Calculations on SrPtO3 (Cmcm) with MACE-MPA-0 (machine-learned potential) yield a GH of 58.20 GPa, a modulus of elasticity (Hill average) of 151.7 GPa, a Poisson's ratio (Hill) of 0.303, an isotropic aggregate VP of 4.911 km s⁻¹, an isotropic aggregate VS of 2.609 km s⁻¹ and a Debye temperature ΘD from the average sound velocity of 370.6 K.
With DFT-r2SCAN, we obtain for GaAl4N2P3 (I-4m2, No. 119) a mean atomic volume of 15.8 Å3/atom.
Calculations on Y3TaN4 (Cmmm, No. 65) with PET-OMAD-S (machine-learned potential) (remark: without LO-TO splitting) yield a highest optical phonon frequency at Γ of 599 cm⁻¹.
Calculations on cobalt distannide (CoSn2) (I4/mcm, No. 140) (+2.4% uniaxial strain along [100]) with r2SCAN+SOC yield a mean atomic volume of 18.3 Å3/atom. In experiments on unstrained CoSn2 (I4/mcm), the volume is 18.42 Å³/atom (diffraction).
With DFT-r2SCAN, we obtain for InAl4PAs4 (R3m) (+0.75% uniaxial strain along [0001]) a mean atomic volume of 23.5 Å3/atom.
With HSE06+D3(BJ), we obtain for Hf2SnSSe5 (Cm, No. 8) (+2% uniaxial strain along [010]) a mean atomic volume of 24.2 Å3/atom.
Calculations on NiAg2Si (I-4m2) with DFT-PBEsol (remark: without LO-TO splitting) yield a highest optical phonon frequency at Γ of 221 cm⁻¹.
With PET-OMAD-S (machine-learned potential), we obtain for V3Cr (Fm-3m) a mean atomic volume of 12.4 Å3/atom.
Calculations on NbW2RuN4 (P3m1) with DFT-PBEsol yield a C33 of 620.3 GPa, a C44 of 94.31 GPa, a Poisson's ratio (Hill) of 0.318, an isotropic aggregate VP of 6.268 km s⁻¹, an isotropic aggregate VS of 3.235 km s⁻¹ and a Debye temperature ΘD from the average sound velocity of 498.3 K.
Calculations on ordered Hg0.5Zn0.5Te (I-42d, No. 122) with PET-OMAD-S (machine-learned potential) yield a mean atomic volume of 31.1 Å3/atom.
Calculations on NbVPd2 (P4/mmm, No. 123) (on the lattice of TaNbPd2) with DFT-HSE06 yield a theoretical electronic band gap of 0.00 eV.
Calculations on Ti3S3Se2Te (R3, No. 146) (+3.6% uniaxial strain along [0001], other dimensions held) with DFT-r2SCAN yield a density of states within about 0.2 eV of the Fermi energy of 0.277 states/eV per atom.
Calculations on Au2AgIn2Sn (P-4m2, No. 115) (-1.5% biaxial strain in the (001) plane) with DFT-r2SCAN (remark: doubtful) yield an E_strain of 1.132 meV atom⁻¹.
Calculations on Ba4PtP (P2/m, No. 10) with MACE-MPA-0 (machine-learned potential) yield a minimum optical phonon frequency ω_min at the Γ point (imaginary modes negative) of 44.18 cm⁻¹.
Calculations on CoIrGe2 (Pmn21, No. 31) (+2% uniaxial strain along [010], other dimensions held) with MS-PBEl yield a density of states within about 0.2 eV of the Fermi energy of 0.683 states/eV per atom.
With DFT-PBEsol, we obtain for GdYO2F2 (C2/m) an isotropic aggregate VP of 5.850 km s⁻¹, an isotropic aggregate VS of 3.122 km s⁻¹ and a Debye temperature ΘD from the average sound velocity of 439.0 K.
Calculations on TaNb3Pt (Cmmm, No. 65) with DFT-PBEsol yield a formation energy per atom of -0.22 eV/atom.
With DFT-PBEsol, we obtain for SrVP2O8 (C2/m) a mean atomic volume of 12.6 Å3/atom.
With TPSS, we obtain for W5Nb3 (Pm, No. 6) a density of states within about 0.2 eV of the Fermi energy of 0.781 states/eV per atom.
Calculations on MgInSc2Ni (Cmcm, No. 63) with DFT-r2SCAN yield a density of states within about 0.4 eV of the Fermi energy of 0.493 states/eV per atom and a maximum zone-centre vibrational frequency of the computational cell of 264.1 cm⁻¹.
With rev-vdW-DF2, we obtain for W3TiSe4Te4 (Pmm2, No. 25) (remark: doubtful: it includes the strain energy of another functional's geometry) a formation energy per atom of -0.36 eV/atom.
With HSE03, we obtain for LiCd2GaS4 (I-42m) (-1.5% biaxial strain in the (001) plane) a mean atomic volume of 22.6 Å3/atom.
Calculations on Sr3Lu4O9 (R32, No. 155) with DFT-HSE06 yield a D_calc of 7.455 g/cm^3, an average nearest-neighbor distance ⟨dNN⟩ of 2.231 Å, an a-axis length of 5.872 Å, a lattice parameter c of 24.77 Å and an average distance from the Sr site to its first coordination shell of 2.554 Å.
Calculations on ordered AlTe0.5Se0.25S0.25 (R3m, No. 160) with DFT (LDA) yield a mean atomic volume of 25.9 Å3/atom.